Cs2NiPdF6 (P-3m1); r2SCAN+U; net spin moment: 0.00 μB per atom
ThPdAl (P-62m); r²SCAN; net spin moment: 0.00 μB per atom
TiSnO3 (R-3); r²SCAN; E_f: -2.56 eV atom⁻¹
Li2ZnTiO4 (Pm); HSE06; theoretical band-gap energy: 4.19 eV
monoclinic NaSbS2 (C2/c); HSE06 with spin-orbit coupling; minimum direct gap minus fundamental gap from HSE06 with spin-orbit coupling: 0.00 eV; SOC-induced band gap narrowing (HSE06): 0.03 eV
Be9B2C4 (R3m); r2SCAN+rVV10; net spin moment: 0.00 μB per atom
hexagonal HfB2; PBE; compression modulus: 250 GPa [observed: bulk modulus 282 GPa (powder, radial X-ray diffraction under pressure)]
LiOH (P3112); optB86b-vdW; net spin moment: 0.00 μB per atom
RbCd4Tl (Cmcm); r²SCAN; mass per unit volume: 6.92 g/cc; E_compound − E_competing phases: 39 meV atom⁻¹; cohesive energy: 1.26 eV atom⁻¹; electronic DOS g(EF): 0.46 per eV per atom
CoNi2Be4B3 (Cmc21); PBE; atomic volume: 8.2 A^3/atom
K3Ca(PO4)2 (C2/m); r²SCAN; mass per unit volume: 2.79 g/cc; E_compound − E_competing phases: 32 meV atom⁻¹; cohesive energy: 4.99 eV atom⁻¹
VBr3 (P-1), bands: r2scan; constrained RPA (on r2SCAN's bands without spin); cRPA Hubbard U for the frontier d bands: 3.3 eV; on-site exchange interaction J of the frontier d bands in the constrained random-phase approximation: 0.42 eV; cRPA U/W ratio of the frontier d bands: 4.61; ratio of the intersite electron-transfer energy cost to the hopping-induced orbital broadening: 2.90
YPt2Ge2 (P4/nmm); r²SCAN; compression modulus: 143 GPa
SrAu2ThO4 (P2/m); HSE06; theoretical band-gap energy: 3.42 eV
FeF4 (P-421m); r2SCAN+U; E_f: -2.07 eV atom⁻¹
Sr2Co2O5 (Pmmm); r2SCAN linear response; magnon band width W_mag (linear-response method): 189 meV; Curie-Weiss temperature from linear response: -1104 K; spin-wave speed c from linear-response exchange parameters: 75.2 km/s